Calculated properties

compound, symmetry, case, method, remark, theoretical band-gap energy [eV], lab value
ordered PdGe0.5Si0.5, Pmn2_1, "(100)-oriented surface, film 6.9 angstroms in thickness", WC, -, 0.00, -
low quartz (silica), -, "(10-10)-oriented surface, film 7.2 angstroms in thickness", HSE06@PBE, -, 3.90, "bulk SiO2 (quartz, P3121): band gap 9.0 eV (approximate)"
RhCoPtAl3, Immm, -, WC, -, 0.00, -
Ga5P3As2, I-4m2, -, r²SCAN, -, 1.42, "GaAs0.4P0.6 (alloy, F-43m): band gap 2.1 eV (300 K)"
theta-alumina, C2/m, -, AM05, -, 4.44, band gap 7.4 eV (θ)
InGaAlAs3, P3m1, "(11-20)-oriented surface, film 6.2 angstroms in thickness", GLLB-SC, -, 1.16, -
magnesium metagermanate (MgGeO3), C2/m, "(001)-oriented surface, film 22.9 angstroms in thickness", r²SCAN, -, 1.97, "bulk MgGeO3 (Pbca): optical gap 5.68 eV (polycrystal, 295 K, diffuse reflectance)"
Ta2WSi6, C222, "(001) surface, 19.6 Å film", PW91, -, 0.00, -
ZnPS3, C2/m, "free-standing 2D crystal, number of layers: 3", HSE06@PBE, -, 3.22, bulk ZnPS3 (C2/m): band gap 3.3 eV (optical absorption)
tellurium (Te), -, "(0001) thin film, approx. thickness 12 Å, S instead of the outermost Te", revPBE, -, 0.00, -
Ga4AlP5, Imm2, "(100) surface, 7.8 Å film", HSE06@PBE, "doubtful: the k-points may have missed a band edge, or a crossing of bands", 2.03, -
ordered Ge0.7Sn0.1Si0.2, Imm2, -, PBE, -, 0.00, -
tribarium silicate (Ba3SiO5), I4/mcm, -, PBE, -, 3.45, -
ilmenite sodium antimonate, R-3, "(10-11)-oriented surface, film 18.0 angstroms in thickness", PBE0@PBE, -, 4.18, "bulk NaSbO3 (ilmenite, R-3): band gap 3.6 eV"
MoTe4Br, P-1, "sheet, 1 layer", HSE06@PBE, -, 1.56, -
InGaN2, P3m1, -, PW91, -, 0.48, "In0.5Ga0.5N (alloy, wurtzite, P63mc): band gap 1.75 eV (film, 295 K, optical absorption)"